Calculated properties

r²SCAN predicts that Ca3YPt4 in I4/mmm, No. 139 (uniaxial [001] strain of +1.5%) has a lattice constant a of 4.886 angstrom, a length of lattice vector c of 14.09 angstrom, a ρ of 9.771 g/cm^3, a mean distance to the closest neighbouring atom of 2.985 angstrom, a shortest center-to-vertex distance in the Ca coordination polyhedron of 2.970 angstrom and a distance from Ca to its farthest first-shell neighbor of 3.561 angstrom.

r²SCAN predicts that SrCd2As2 in P-3m1, No. 164 (uniaxial [0001] strain of +0.8%) has a lattice constant a of 4.473 angstrom, a length of lattice vector c of 7.511 angstrom, a ρ of 5.899 g/cm^3, a mean distance to the closest neighbouring atom of 2.822 angstrom, a shortest center-to-vertex distance in the Sr coordination polyhedron of 3.200 angstrom and a distance from Sr to its farthest first-shell neighbor of 3.200 angstrom. In experiments on unstrained SrCd2As2 (P-3m1), a = 4.46, c = 7.42 Å.

HSE06+D3 predicts that C2H12F6N6Ti in C2/m, No. 12 (+1.2% biaxial strain parallel to (001)) has a lattice constant a of 12.98 angstrom, a unit-cell parameter b of 7.426 angstrom, a length of lattice vector c of 6.000 angstrom, a ρ of 1.792 g/cm^3, a mean distance to the closest neighbouring atom of 1.258 angstrom and a shortest center-to-vertex distance in the Ti coordination polyhedron of 1.872 angstrom.

r²SCAN gives Ca2CrP3 in P-1, No. 2 (-3% biaxial strain parallel to (001)) a lattice constant a of 5.881 angstrom, a unit-cell parameter b of 6.020 angstrom, a length of lattice vector c of 7.568 angstrom, a ρ of 3.174 g/cm^3, a mean distance to the closest neighbouring atom of 2.410 angstrom and a shortest center-to-vertex distance in the Cr coordination polyhedron of 2.180 angstrom.

r²SCAN predicts that SbAl4PAs4 in Imm2, No. 44 (8 GPa) has a lattice constant a of 3.868 angstrom, a unit-cell parameter b of 3.876 angstrom, a length of lattice vector c of 29.32 angstrom, a ρ of 4.233 g/cm^3, a mean distance to the closest neighbouring atom of 2.393 angstrom and a shortest center-to-vertex distance in the Sb coordination polyhedron of 2.699 angstrom.

GGA-PBEsol gives U2TlSe6 in Immm, No. 71 (+1.2% biaxial strain parallel to (001)) a lattice constant a of 3.951 angstrom, a unit-cell parameter b of 5.551 angstrom, a length of lattice vector c of 21.18 angstrom, a ρ of 8.252 g/cm^3, a mean distance to the closest neighbouring atom of 2.857 angstrom and a shortest center-to-vertex distance in the U coordination polyhedron of 2.836 angstrom. Experiment gives U2TlSe6 (Immm) a = 4.039, b = 5.552, c = 21.646 Å (single crystal, 100 K, single-crystal XRD, on the paper's own axes).

r2SCAN+D3(BJ) gives Hf2TiS2Se4 in P3m1, No. 156 a lattice constant a of 3.646 angstrom, a length of lattice vector c of 18.13 angstrom, a ρ of 6.246 g/cm^3 and a mean distance to the closest neighbouring atom of 2.586 angstrom.

GGA-PBEsol predicts that manganese aluminum boride MAB phase in Cmmm, No. 65 has a lattice constant a of 2.870 angstrom, a unit-cell parameter b of 11.00 angstrom, a length of lattice vector c of 2.798 angstrom, a ρ of 5.960 g/cm^3, a mean distance to the closest neighbouring atom of 1.991 angstrom and a shortest center-to-vertex distance in the Mn coordination polyhedron of 2.111 angstrom. When Mn2AlB2 (Cmmm) is measured, a = 2.92, b = 11.061, c = 2.896 Å (powder XRD, on the paper's own axes).

r²SCAN gives VAu in P4/mmm, No. 123 (uniaxial [001] strain of +1.5%) (remark: doubtful) a lattice constant a of 2.705 angstrom, a length of lattice vector c of 4.162 angstrom, a mean distance to the closest neighbouring atom of 2.705 angstrom and a shortest center-to-vertex distance in the Au coordination polyhedron of 2.705 angstrom.

r²SCAN gives HfSi2O6 in C222, No. 21 (10 GPa) a lattice constant a of 5.051 angstrom, a unit-cell parameter b of 9.273 angstrom, a length of lattice vector c of 5.857 angstrom, a ρ of 4.003 g/cm^3, a mean distance to the closest neighbouring atom of 1.621 angstrom and a shortest center-to-vertex distance in the O coordination polyhedron of 1.578 angstrom.

GGA-PBEsol gives double perovskite La2CoPtO6 (spin polarisation off) a lattice constant a of 5.499 angstrom, a unit-cell parameter b of 5.655 angstrom, a length of lattice vector c of 9.446 angstrom, a ρ of 8.715 g/cm^3 and a mean distance to the closest neighbouring atom of 2.046 angstrom. In the lab, La2CoPtO6 (P21/c) shows a = 5.574, b = 5.669 Å (130 K, time-of-flight neutron powder diffraction, on the paper's own axes).

HSE gives InGaAl8As4P6 in Pm (-0.75% biaxial strain in the (001) plane) a lattice constant a of 6.802 angstrom, a unit-cell parameter b of 3.922 angstrom, a length of lattice vector c of 16.35 angstrom, a ρ of 3.406 g/cm^3, a mean distance to the closest neighbouring atom of 2.386 angstrom and a shortest center-to-vertex distance in the Al coordination polyhedron of 2.349 angstrom.

r²SCAN predicts that Ag9Cu3Sn4 in Pm (-3% biaxial strain in the (010) plane) has a lattice constant a of 5.850 angstrom, a unit-cell parameter b of 4.809 angstrom, a length of lattice vector c of 9.790 angstrom, a ρ of 9.866 g/cm^3, a mean distance to the closest neighbouring atom of 2.777 angstrom and a shortest center-to-vertex distance in the Ag coordination polyhedron of 2.710 angstrom.

r2SCAN+rVV10 predicts that TiMo2TaS8 in P-6m2, No. 187 has a lattice constant a of 3.252 angstrom, a length of lattice vector c of 24.59 angstrom, a ρ of 4.993 g/cm^3 and a mean distance to the closest neighbouring atom of 2.427 angstrom.

r²SCAN predicts that WMoO6 in P4/mmm, No. 123 has a lattice constant a of 3.801 angstrom, a length of lattice vector c of 7.602 angstrom, a ρ of 5.682 g/cm^3, a mean distance to the closest neighbouring atom of 1.899 angstrom, a shortest center-to-vertex distance in the W coordination polyhedron of 1.900 angstrom and a distance from W to its farthest first-shell neighbor of 1.905 angstrom.

r²SCAN predicts that Sc2HfNiCu2Al3 in Amm2, No. 38 has a lattice constant a of 3.660 angstrom, a unit-cell parameter b of 11.74 angstrom, a length of lattice vector c of 6.752 angstrom, a ρ of 6.123 g/cm^3, a mean distance to the closest neighbouring atom of 2.584 angstrom and a shortest center-to-vertex distance in the Ni coordination polyhedron of 2.450 angstrom.

r²SCAN gives InGa2 in I4/mmm, No. 139 (+1% biaxial strain parallel to (001)) a lattice constant a of 3.416 angstrom.

HSE06+D3 predicts that selenium monosulfide in P1, No. 1 (remark: doubtful: two programs disagree under rev-vdW-DF2) has a lattice constant a of 4.602 angstrom and a unit-cell parameter b of 4.652 angstrom.

GGA-PBEsol gives UGa3 in Pm-3m a lattice constant a of 4.199 angstrom, a ρ of 10.03 g/cm^3 and a mean distance to the closest neighbouring atom of 2.969 angstrom. In experiments on it, a = 4.248 Å (Cu3Au type) and the density is 9.686 g/cm³ (Cu3Au type, X-ray density).

GGA-PBEsol gives RbErS2 in R-3m, No. 166 (4 GPa) a lattice constant a of 3.901 angstrom, a length of lattice vector c of 22.04 angstrom, a ρ of 5.432 g/cm^3, a mean distance to the closest neighbouring atom of 2.798 angstrom, a shortest center-to-vertex distance in the Er coordination polyhedron of 2.673 angstrom and a distance from Er to its farthest first-shell neighbor of 2.673 angstrom. In the lab, RbErS2 (R-3m) at ambient pressure shows a = 4.026, c = 22.802 Å (293 K, diffraction).

GGA-PBEsol predicts that MnCoPtAl in F-43m, No. 216 has a lattice constant a of 5.911 angstrom, a ρ of 10.80 g/cm^3, a mean distance to the closest neighbouring atom of 2.560 angstrom, a shortest center-to-vertex distance in the Al coordination polyhedron of 2.560 angstrom and a distance from Al to its farthest first-shell neighbor of 2.560 angstrom.

r²SCAN predicts that sodium hexafluoroiridate(IV) in P-31m, No. 162 (5 GPa) has a lattice constant a of 5.297 angstrom, a length of lattice vector c of 4.508 angstrom, a ρ of 5.339 g/cm^3, a mean distance to the closest neighbouring atom of 1.993 angstrom, a shortest center-to-vertex distance in the F coordination polyhedron of 1.936 angstrom and a distance from F to its farthest first-shell neighbor of 1.936 angstrom.

r²SCAN predicts that Sc4AsSb2Bi in P2/m, No. 10 has a lattice constant a of 7.123 angstrom, a unit-cell parameter b of 4.104 angstrom, a length of lattice vector c of 7.154 angstrom, a ρ of 5.950 g/cm^3, a mean distance to the closest neighbouring atom of 2.868 angstrom and a β (conventional cell) of 109.3 degrees.

r²SCAN predicts that chromium monosilicide in P2_1/c, No. 14 (uniaxial [100] strain of -2%) has a lattice constant a of 4.381 angstrom, a unit-cell parameter b of 4.461 angstrom, a length of lattice vector c of 5.323 angstrom, a ρ of 5.731 g/cm^3, a mean distance to the closest neighbouring atom of 2.352 angstrom and a shortest center-to-vertex distance in the Si coordination polyhedron of 2.352 angstrom. When unstrained CrSi (B20, P213) is measured, the density is 5.38 g/cm³.

rev-vdW-DF2 predicts that selenium in P2_1, No. 4 (remark: doubtful) has a lattice constant a of 4.119 angstrom and a length of lattice vector c of 4.126 angstrom.

r2SCAN+D3(BJ) gives C4H6O2 in Fdd2, No. 43 (remark: doubtful) a lattice constant a of 7.552 angstrom and a length of lattice vector c of 4.236 angstrom.

GGA-PBEsol predicts that Mn3Ge in Pm-3m, No. 221 (parallel spins) has a lattice constant a of 3.595 angstrom, a ρ of 8.490 g/cm^3 and a mean distance to the closest neighbouring atom of 2.542 angstrom.

r²SCAN gives AlB2-type zirconium diboride a lattice constant a of 3.167 angstrom, a length of lattice vector c of 3.552 angstrom, a ρ of 6.073 g/cm^3, a mean distance to the closest neighbouring atom of 2.069 angstrom, a shortest center-to-vertex distance in the Zr coordination polyhedron of 2.549 angstrom and a distance from Zr to its farthest first-shell neighbor of 2.549 angstrom. In the lab, ZrB2 (P6/mmm) shows a = 3.167 Å (AlB2 type) and a density of 6.09 g/cm³ (hexagonal, from X-rays).

r²SCAN predicts that Ni3AgCuGa3 in Pmm2, No. 25 (-1.5% biaxial strain parallel to (100)) has a lattice constant a of 2.785 angstrom, a unit-cell parameter b of 7.252 angstrom, a length of lattice vector c of 5.087 angstrom, a ρ of 8.997 g/cm^3, a mean distance to the closest neighbouring atom of 2.439 angstrom and a shortest center-to-vertex distance in the Ga coordination polyhedron of 2.420 angstrom.

r²SCAN gives PdPt2AgO6 in Cmmm, No. 65 (+0.8% biaxial strain parallel to (001)) a lattice constant a of 7.287 angstrom, a unit-cell parameter b of 10.43 angstrom, a length of lattice vector c of 3.111 angstrom, a ρ of 9.844 g/cm^3, a mean distance to the closest neighbouring atom of 2.043 angstrom and a shortest center-to-vertex distance in the Ag coordination polyhedron of 2.317 angstrom.

r²SCAN gives lutetium tantalate in Cmc2_1, No. 36 (uniaxial [001] strain of +1%) a lattice constant a of 3.812 angstrom, a unit-cell parameter b of 15.28 angstrom, a length of lattice vector c of 5.414 angstrom, a ρ of 8.847 g/cm^3, a mean distance to the closest neighbouring atom of 1.996 angstrom and a shortest center-to-vertex distance in the Ta coordination polyhedron of 1.862 angstrom. In experiments on unstrained LuTaO4 (phase not stated), the density is 9.75 g/cm³.

GGA-PBEsol predicts that NdCo2Cd in Pmma, No. 51 has a lattice constant a of 4.970 angstrom, a unit-cell parameter b of 3.975 angstrom, a length of lattice vector c of 7.238 angstrom, a ρ of 8.697 g/cm^3 and a mean distance to the closest neighbouring atom of 2.551 angstrom.